First-principles data

Compound	Space group	Case	Functional	Calculated band gap [eV]	measured
Zn2MgO3	P31m	-	DFT-LDA	1.47	Zn2MgO3 (alloy, P63mc): band gap 3.99 eV (film, optical transmission)
β-silicon nitride	-	(0001) surface, film 5.9 angstroms in thickness	GLLB-SC	4.69	bulk Si3N4 (amorphous): band gap 5.0 eV (298 K)
1T-tin(IV) selenide	P-3m1	free-standing 2D crystal, number of layers: 2	HSE06@PBE	1.33	bulk SnSe2 (1T layered hexagonal (trigonal), P-3m1): band gap 1.0 eV (optical absorption)
SrSiN2	P21/c	-	DFT (PBEsol)	2.95	optical gap 4.2 eV (roughly, at an unstated temperature)
6H-zinc sulphide	-	-	HSE06@PBE	3.19	band gap 3.84 eV (6H)
ordered In0.5Ga0.5Se	R3m	-	TPSS	0.48	-
B2CSe	R3m	sheet, 2 layers	HSE06@PBE	1.29	-
Si2C3	C2/m	-	DFT-LDA	0.80	-